Calculated properties

Crystal  Symmetry  Case  Method  Remark  Result  experimental value
SrAl4  -  (100) thin film, slab thickness of about 9 Å  DFT-PBEsol  -  WF 3.78 eV  -
marcasite-type RuSb2  Pnnm  (100) surface, 15.0 Å film  PW91  doubtful: it includes the strain energy of another functional's geometry  surface energy 1.58 J m-2  -
CdZnS2  -  (11-20) thin film, slab thickness of about 8 Å, surface indexed in the ordered cell  HSE06@PBE  -  calculated band-gap energy 3.22 eV  -
GeSc2S4  I-4m2  -  DFT-PBEsol  -  heat of formation -1.43 eV per atom  -
AlB3P4  P-43m  -  WC  doubtful: it includes the strain energy of another functional's geometry  enthalpy of mixing ΔH_mix from the F-43m end members BP and AlP 258.0 meV/atom  -
In2PSb  R3m  -  PW91  -  bulk elastic modulus 45 GPa  -
ScIn3O6  R3  -  DFT-PBE  doubtful  direction-averaged hole mass mh (harmonic mean) 2.052 m₀  -
AuPb2Sn2  Aea2  (100) surface, 10.4 Å film  DFT-PBEsol  -  mean density of states in a window of roughly ±0.2 eV centred on EF 0.471 states/eV per atom  -
HZO(010)  P21/m  5.4-Å-thick slab  hybrid DFT (HSE06)  -  calculated band-gap energy 4.61 eV  -
IrCo2NiSi4  Pm  Fe_Co defect (site 1 of 2), 1 out of 8  MACE-MPA-0 (machine-learned potential)  -  ΔE_sub 0.17 eV  -
Cu3Au-type Ni3Pt(111)  -  4.2-Å-thick slab  DFT-PBE  -  WF 5.19 eV  -
potassium tetrachloroaurate  P21/c  neutral Au_i defect, supercell size: 24 atoms  DFT-PBE  -  largest host-atom relaxation distance 0.400 angstrom  -
MgZnO2(100)  Pmn21  9.8-Å-thick slab  r²SCAN+D3(BJ)  doubtful: it includes the strain energy of another functional's geometry  surface energy 1.55 J m-2  -
FePd3  Pmmm  -  MACE-MPA-0 (machine-learned potential)  without LO-TO splitting  highest-frequency Γ mode without LO–TO splitting 201 1/cm  -
VMoWNbO8  Pmmm  -  DFT-PBE  doubtful  mean density of states in a window of roughly ±0.4 eV centred on EF 0.563 states/eV per atom  -
AlGaN2  P3m1  -  PBE0@PBE  -  calculated widest band gap in the vicinity of the Fermi level 4.818 eV; calculated energy gap between occupied and unoccupied states 4.818 eV  -
tiemannite (mercury selenide)  -  (110) facet, 17.4-Å-thick slab  PET-OMAD-S (machine-learned potential)  -  surface energy 0.18 J m-2  -
NiCu2  Fm-3m  -  DFT (LDA)  -  average volume per atom 12.5 Å^3/atom  -
α-cristobalite germanium dioxide  P41212  -  revPBE+D3(BJ)  -  calculated band-gap energy 3.36 eV  GeO2 (rutile, P42/mnm): band gap 4.6 eV (single crystal, spectroscopic ellipsometry)
bismuth-V  -  -  PBE+D3  doubtful  mean density of states in a window of roughly ±0.4 eV centred on EF 0.613 states/eV per atom  -
C40 chromium disilicide  P6222  -  r²SCANh  -  calculated widest band gap in the vicinity of the Fermi level 1.262 eV; calculated energy gap between occupied and unoccupied states 1.262 eV  band gap 0.35 eV
GaAl5Sb6  P3m1  neutral Li interstitial, 36-atom cell, from the pure elements  PBE+D3  doubtful: it includes the strain energy of another functional's geometry  energy of formation 0.37 eV  -
HfN  P63/mmc  (10-10) surface, 5.4 Å film  DFT-PBEsol  -  WF 3.87 eV  HfN (Fm-3m): work function 3.7 eV
platinum diarsenide(10-11)  P-3m1  10.5-Å-thick slab  DFT-PBE  -  mean density of states in a window of roughly ±0.2 eV centred on EF 0.423 states/eV per atom  -